Computed values

Compound; Space group; Method; Bulk modulus B_0 [GPa]; expt.
Al5BePdRh; P-6m2, hexagonal; r²SCAN; 142; -
Al2Be2CSeS2; P-4m2, tetragonal; r²SCAN; 105; -
Al3Ga4In3Sr4Ge13; P-43n, cubic; r²SCAN; 60; -
NiZn2Mg6O9; P-3m1, trigonal; r²SCAN; 177; -
Tb2BaS4; Pnma, orthorhombic; r2SCAN+rVV10; 65; -
HT-lithium cobalt dioxide; -; r2SCAN+U+rVV10; 169; bulk modulus 141 GPa (layered rhombohedral (O3), powder, 300 K, high-pressure synchrotron XRD)
WNa6K6O6; R-3, rhombohedral; r²SCAN; 10; -
CsTaB2O6; R-3m, rhombohedral; r²SCAN; 65; -
RhZrY; Pnma, orthorhombic; GGA-PBEsol; 101; -
TiGeO3; R-3; r²SCAN; 37; -
AgPt3O6; Cmmm; r²SCAN; 215; -
BaPbHf2B4O12; R32, rhombohedral; r²SCAN; 108; -
AlTiOs2; P4/mmm, tetragonal; r²SCAN; 260; -
Cs2Al2CH2Te3; P2/c, monoclinic; r²SCAN; 16; -
CaLi2Si; Fm-3m, cubic; r²SCAN; 43; -
CoBO3; P-31c; r²SCAN; 238; -
Cu2SrKSb2; P-3m1, trigonal; r2SCAN+rVV10; 42; -
Pt3SeS2; P42/mmc; r²SCAN; 135; -
Al5Mn3; I4/mmm, tetragonal; r²SCAN; 99; -
Ta3Te4; P63/m, hexagonal; r2SCAN+rVV10; 70; -
Ga6ON5; P3m1, trigonal; GGA-PBEsol; 166; -
ErIrBe4; F-43m; r²SCAN; 152; -
Tc2VSi; P4/mmm, tetragonal; GGA-PBEsol; 277; -
NbIr2B2; C2/m; r²SCAN; 238; -
CuSeCl5; C2, monoclinic; r2SCAN+U+rVV10; 18; -
Na2Sn2Br3Cl3; R3; r2SCAN+rVV10; 12; -
ScLiSb4O8; P-4b2, tetragonal; r2SCAN+rVV10; 51; -
Ag3Ca; P63/mmc, hexagonal; r²SCAN; 53; -
Be4Cu; I-4, tetragonal; r²SCAN; 137; -
Au3Lu3Sb4; I-43d, cubic; r2SCAN+rVV10; 95; -
SnY2Te4; R-3m, rhombohedral; r2SCAN+rVV10; 29; -
InFeF5; C2/c, monoclinic; r2SCAN+U; 97; -